Computed values

We ran HSE06 on Cl2Zr (space group P63/mmc) and found that its calculated band gap E_g is 1.40 eV.
We ran r2SCAN on the (310) surface of Zr3Si2 (space group P4/mbm) and found that its γ_surf is 2.14 J m⁻².
We ran r2SCAN on Be2O4Si (space group I-42d) and found that its cell volume per atom is 8.1 Å3/atom. Measurements on Be2O4Si (R-3) find a volume of 8.82 Å³/atom (diffraction).
When a (100)-oriented surface of Fe2IrLiO8Rh2 (space group P43212) is calculated with r²SCAN+U, the γ_surf is 1.49 J m⁻².
We ran rev-vdW-DF2 on Ge2Te3 (space group P-3m1) and found that its magnetization M is 0.00 μB per atom.
We ran r2SCAN on BRu3Sc (space group Pm-3m) and found that its cell volume per atom is 13.8 Å3/atom.
When SSe5 (space group P2/c) (temperature: 600, bands: hse06, carriers: electrons, doping: 19) is calculated with AMSET without the carriers' screening of phonons (r²SCAN's bands fitted to HSE06's, with spin-orbit coupling), the Seebeck coefficient calculated with AMSET at 600 K and an electron concentration of 10¹⁹ cm⁻³ is -451 μV K⁻¹, the AMSET power factor at 600 K and optimal electron doping is 34.0 μW/(cm K²), the AMSET-calculated best-axis power factor (PF) at 600 K, maximized over electron concentration is 83.6 μW/(cm K²), the ratio of the maximum n-type power factor along the best axis to the worst-axis power factor at the same carrier concentration (AMSET, 600 K) is 16.1 and the peak dimensionless figure of merit for electron carriers at 600 K with an assumed phonon thermal conductivity κ_ph is 1.22.
When Cs2Ni2O12W3 (space group P213) is calculated with r2SCAN, the G is 33 GPa and the modulus of elasticity in tension is 82 GPa.
When Hf2La2O7 pyrochlore is calculated with HSE06, the calculated min. direct gap is 5.95 eV, the density ρ is 7.95 g cm⁻³ and the energy relative to competing phases is -66 meV atom⁻¹. As measured, it has a density of 7.84 g/cm³ (pyrochlore).
When B2CNd (space group R-3m) is calculated with r2SCAN, the electrical resistivity due to phonon scattering at room temperature in the direction of highest conductivity, calculated with r²SCAN is 29.00 uOhm cm, the resistivity ratio of the least conductive to the most conductive direction at the r2SCAN level is 2.02, the phonon contribution to the resistivity at 77 K (Ziman formula, r2SCAN meta-GGA) is 2.78 uOhm cm, the temperature coefficient of the phonon-limited resistivity at room temperature is 0.487 % per K, the r2SCAN Drude scattering time τ at room temperature is 9.2 fs and the ħω_p (r²SCAN) is 3.90 eV.
When LuNbO3 (space group Ima2) is calculated with r²SCAN+rVV10, the formation enthalpy is -3.35 eV/atom.
We ran r²SCAN+rVV10 on F2Zr (space group P63/mmc) and found that its density ρ is 5.25 g cm⁻³, its energy relative to competing phases is 243 meV atom⁻¹ and its energy of cohesion is 5.75 eV/atom.
We ran r²SCANh on Y2WO6 (space group P2/c) and found that its magnetization M is 0.00 μB per atom.
We ran r²SCAN+rVV10 on F6SnZr (space group R-3) and found that its density ρ is 4.07 g cm⁻³, its energy relative to competing phases is 106 meV atom⁻¹ and its energy of cohesion is 5.19 eV/atom. In the lab, F6SnZr (phase not stated) shows a density of 4.21 g/cm³ (298 K).
When O4SeTe (space group P42/n) is calculated with r²SCAN+D4, the cell volume per atom is 15.3 Å3/atom. As measured, O4SeTe (P1) has a volume of 15.14 Å³/atom (diffraction).
When the (103) surface of Fe2Pd (space group I4/mmm) is calculated with r2SCAN, the γ_surf is 1.84 J m⁻².
We ran r²SCAN+U on CoO5Re2Ta (space group Pm) and found that its density ρ is 11.36 g cm⁻³, its energy relative to competing phases is 490 meV atom⁻¹ and its DOS(E_F) is 0.29 per eV per atom.
When Au2InSb (space group P-6m2) (spin-orbit: if heavy) is calculated with Eliashberg theory (on r²SCAN's linear response, with PBEsol's spin-orbit correction), the T_c (isotropic Migdal–Eliashberg) is 0.7 K, the T_c (anisotropic Eliashberg, r2SCAN, any SOC correction included) is 0.8 K, the electron-phonon mass enhancement parameter λ is 0.54, the Allen-Dynes logarithmic average frequency ω_ln (r2SCAN, any SOC correction included) is 7.0 meV, the Sommerfeld coefficient γ (r2SCAN, SOC-corrected where applicable) is 4.75 mJ/(mol K²) and the clean-limit λ_L (r2SCAN, SOC-corrected where applicable) is 40 nm.
When AgLi15Mg9Pd11Sn12 (space group P3m1) is calculated with r²SCAN+rVV10, the ω_p,min over all directions is 5.25 eV, the ħω_p (largest principal component) is 5.86 eV, the ħω_p,a is 5.86 eV, the ħω_p,b is 5.86 eV, the plasma frequency ω_p along c is 5.25 eV and the rms group velocity of electrons at the Fermi energy is 8.65 10⁵ m/s.
We ran strained cells' stresses (r²SCAN) on HgAs4 (space group P212121) (temperature: 600, bands: hse06, carriers: electrons, doping: 19) and found that its longitudinal elastic modulus (AMSET input) is 55 GPa.
We ran r2SCAN on ZnO (space group F-43m) and found that its clamped-ion permittivity ε_∞ computed with the r2SCAN functional is 4.51. In the lab, ZnO (P63mc) shows an electronic permittivity of 3.7.
We ran r²SCAN+U on O20Ta3V5 (space group P4) and found that its magnetization M is 0.00 μB per atom.
When N8Zr9 (space group I4/mmm) is calculated with r2SCAN, the cell volume per atom is 12.8 Å3/atom.
When Ba4Pd3Si20 (space group Pm-3n) is calculated with r2SCAN, the magnetization M is 0.00 μB per atom.